Task: estimate the BEEF-vdW result for MnAsO$_3$H (space group Cc).
Answer: maximum local magnetic moment 4.05 μ_B, magnetic polarization J 0.00 T and energetic preference for ferromagnetism over the lowest-lying alternative ordering -58 meV per magnetic atom

Task: estimate the r²SCAN+U result for Mn$_2$LiF$_6$ (space group Pc).
Answer: maximum local magnetic moment 4.09 μ_B, magnetic polarization J 1.01 T and energetic preference for ferromagnetism over the lowest-lying alternative ordering 4 meV per magnetic atom

Task: estimate the r²SCAN+U result for CoCa$_2$O$_4$ (space group Cmce) (remark: the magnetic order is undecided).
Answer: maximum local magnetic moment 0.99 μ_B, magnetic polarization J 0.15 T and energetic preference for ferromagnetism over the lowest-lying alternative ordering 0.0 meV per magnetic atom

Q: What does r²SCAN+U give for Fe2ScNbO6 (space group P1)?
A: The maximum local magnetic moment is 3.40 μ_B, the magnetic polarization J is 0.00 T and the energetic preference for ferromagnetism over the lowest-lying alternative ordering is -23 meV per magnetic atom.

Task: estimate the DFT-r2SCAN result for Rh$_2$NiMgB (space group P4/mmm).
Answer: maximum local magnetic moment 0.50 μ_B, magnetic polarization J 0.16 T, modulus of the electron spin polarization P(E$_F$) 71 % and energetic preference for ferromagnetism over the lowest-lying alternative ordering 29 meV per magnetic atom

Task: estimate the DFT-r2SCAN result for Au$_2$Eu (space group Imma).
Answer: maximum local magnetic moment 6.83 μ_B, magnetic polarization J 1.16 T, modulus of the electron spin polarization P(E$_F$) 38 % and energetic preference for ferromagnetism over the lowest-lying alternative ordering 8 meV per magnetic atom

Q: What does r²SCAN+U give for CrLiGeO$_4$ (space group P4$_1$22)?
A: The maximum local magnetic moment is 2.43 μ_B, the magnetic polarization J is 0.00 T and the energetic preference for ferromagnetism over the lowest-lying alternative ordering is -16 meV per magnetic atom.

Task: estimate the DFT-r2SCAN result for Fe8Ir3Al (space group Imm2).
Answer: maximum local magnetic moment 3.12 μ_B, magnetic polarization J 1.89 T, modulus of the electron spin polarization P(E$_F$) 23 % and energetic preference for ferromagnetism over the lowest-lying alternative ordering 66.9 meV per magnetic atom

Q: What does DFT-HSE06 give for Rb2LiFeF6 (space group P4/mmm)?
A: The maximum local magnetic moment is 4.05 μ_B, the magnetic polarization J is 0.00 T and the energetic preference for ferromagnetism over the lowest-lying alternative ordering is -89 meV per magnetic atom.

Task: estimate the DFT-r2SCAN result for BiNi$_3$Mg$_2$ (space group P6$_3$/mmc).
Answer: maximum local magnetic moment 0.20 μ_B, magnetic polarization J 0.00 T, modulus of the electron spin polarization P(E$_F$) 0.0 % and energetic preference for ferromagnetism over the lowest-lying alternative ordering -1 meV per magnetic atom

Task: estimate the DFT-HSE06 result for BaMn2N2 (space group I4/mmm).
Answer: maximum local magnetic moment 3.69 μ_B and magnetic polarization J 0.00 T

Task: estimate the DFT-PBE result for U$_4$Si$_2$C$_3$ (space group P4/mmm).
Answer: maximum local magnetic moment 1.71 μ_B, magnetic polarization J 0.00 T, modulus of the electron spin polarization P(E$_F$) 0.0 % and energetic preference for ferromagnetism over the lowest-lying alternative ordering -15 meV per magnetic atom

Q: What does DFT-r2SCAN give for RuNaO$_3$ (space group R$\bar{3}$c)?
A: The maximum local magnetic moment is 1.29 μ_B, the magnetic polarization J is 0.00 T and the energetic preference for ferromagnetism over the lowest-lying alternative ordering is -171 meV per magnetic atom.

Q: What does DFT-r2SCAN give for EuAu2Al2 (space group P4/nmm)?
A: The maximum local magnetic moment is 6.82 μ_B, the magnetic polarization J is 0.00 T, the modulus of the electron spin polarization P(E$_F$) is 0.0 % and the energetic preference for ferromagnetism over the lowest-lying alternative ordering is -11 meV per magnetic atom.

Task: estimate the DFT-PBE result for U$_2$AsN$_2$ (space group P$\bar{3}$m1).
Answer: maximum local magnetic moment 1.17 μ_B, magnetic polarization J 0.40 T, modulus of the electron spin polarization P(E$_F$) 93 % and energetic preference for ferromagnetism over the lowest-lying alternative ordering 22 meV per magnetic atom
As measured, U2AsN2 (P-3m1) has an ordered moment of 1.6 μB (for U, 4 K, neutron diffraction).

Q: What does DFT-r2SCAN give for NiBa$_2$TeO$_6$ (space group Fm$\bar{3}$m)?
A: The maximum local magnetic moment is 1.66 μ_B, the magnetic polarization J is 0.00 T and the energetic preference for ferromagnetism over the lowest-lying alternative ordering is -41 meV per magnetic atom.